Computed values

Task: estimate the HSE06 hybrid DFT result for Ba4AsBr4Cl in Immm, orthorhombic.
Answer: mean atomic volume 39.8 A^3/atom

Q: What does r2SCAN meta-GGA give for ordered TaSi0.5Ge0.5 in Cmmm, orthorhombic?
A: The mean atomic volume is 16.2 A^3/atom.

Task: estimate the GFN1-xTB (tight binding) result for RuCu8 in I4/mmm, tetragonal.
Answer: mean atomic volume 14.0 A^3/atom

Task: estimate the r2SCAN+SOC result for CaCdCu4O6 in Pmm2, orthorhombic (+1.5% equibiaxial strain in (100)).
Answer: mean atomic volume 12.2 A^3/atom

Q: What does BEEF-vdW give for CaLa2Ga3 in P4/mmm, tetragonal (uniaxially strained by -1.2% along [001])?
A: The mean atomic volume is 26.5 A^3/atom.

Measurements on TiPdGe (P-62m) find a volume of 15.52 Å³/atom (293 K, diffraction).
Task: estimate the GGA-PBEsol result for TiPdGe in P-6m2, hexagonal.
Answer: mean atomic volume 15.0 A^3/atom

Q: What does DFT-LDA give for VNi6Bi in P4/mmm, tetragonal (-3% equibiaxial strain in (001))?
A: The mean atomic volume is 11.5 A^3/atom.

In experiments on TaIr (Pmma), the volume is 15.47 Å³/atom (diffraction).
Task: estimate the MACE-MPA-0 (machine-learned potential) result for TaIr in Cmcm.
Answer: mean atomic volume 16.3 A^3/atom